Task: estimate the DFT (LDA) result for a 2D form of zirconium nitride bromide (+2% biaxial strain in its plane).
Answer: calculated E_gap 1.57 eV

Task: estimate the LAK result for Ga2B2PSb3 (R3m) (remark: doubtful: it includes the strain energy of another functional's geometry).
Answer: heat of formation 0.09 eV atom⁻¹

Task: estimate the PET-OMat-S (machine-learned potential) result for cubic potassium zinc fluoride (-1.5% uniaxial strain along [001]).
Answer: mean atomic volume 14.0 Å³/atom
In the lab, unstrained KZnF3 (Pm-3m) shows a volume of 13.29 Å³/atom (diffraction).

Task: estimate the DFT-PBEsol result for Fe2Pt3Ni3 (P4mm) (+2% biaxial strain in the (001) plane, other dimensions held).
Answer: density of states within about 0.2 eV of the Fermi energy 0.941 states/eV per atom, spin polarisation in the vicinity of the Fermi level -54.05 %, maximum atom-resolved spin moment 3.090 μ_B, strain energy per atom 15.25 meV/atom and average in-plane stress (tensile positive) 9.488 GPa

Q: What does RPBE give for rock-salt ZnS (Fm-3m) (remark: doubtful: it includes the strain energy of another functional's geometry)?
A: The energy relative to the P63mc (form 1) phase is 344.7 meV/atom.

Task: estimate the PBE+U result for EuCrBC (Pmmn).
Answer: unit-cell edge length a 3.379 Å, unit-cell parameter b 11.04 Å and lattice parameter c 5.793 Å

Task: estimate the DFT-PBEsol result for MgZnSn2O6 (R3).
Answer: Debye temperature derived from elastic moduli 475.3 K

Q: What does DFT-PBE give for NaV4BiO8 (R3m) (remark: doubtful)?
A: The mean atomic volume is 11.4 Å³/atom.